Calculated properties

Formula; Symmetry; Case; Functional; Remark; Result; observed
Cd4SSeTe2; P3m1; uniaxially strained by +1% along [0001]; Stillinger-Weber (force field); -; "elastic strain energy 0.697 meV atom⁻¹; tension-positive uniaxial stress 0.744 GPa"; -
cinnabar-type CdTe; P3121; -1.5% biaxial strain in the (0001) plane; PBE; doubtful: the gap is so narrow that the bands may be crossed or inverted; calculated minimum vertical band gap 0.321 eV; unstrained CdTe (cubic, F-43m): band gap 1.44 eV (direct)
C; Fd-3m; -; HSE06@PBE; -; calculated minimum vertical band gap 6.898 eV; smallest direct gap 7.3 eV (ultraviolet reflectance with Kramers-Kronig analysis)
Hf2KLaO6; P4/mmm; -; PBEsol; -; "unit-cell parameter a 4.064 Å; lattice constant c 8.221 Å; volumetric mass density 7.717 g/cm3; mean nearest-neighbour distance 2.197 Å"; -
CdZn9; Amm2; -1.5% biaxial strain parallel to (001); r2SCAN; -; mean atomic volume 15 Å3/atom; -
InSbSe3; R3m; -; PET-OMAD-S (machine-learned potential); -; mean atomic volume 24 Å3/atom; -
BaCd2P2; P-3m1; +1% biaxial strain parallel to (11-20); PBE; doubtful; effective mass of electrons 0.09 m0; -
SrGa2Se4 (strontium selenogallate); Cccm; +2.4% biaxial strain parallel to (010), zero out-of-plane strain; PBEsol; -; "hole eff. mass (directional harmonic avg.) 0.670 m0; elastic strain energy 7.481 meV atom⁻¹; avg. in-plane stress (+ = tension) 1.931 GPa"; -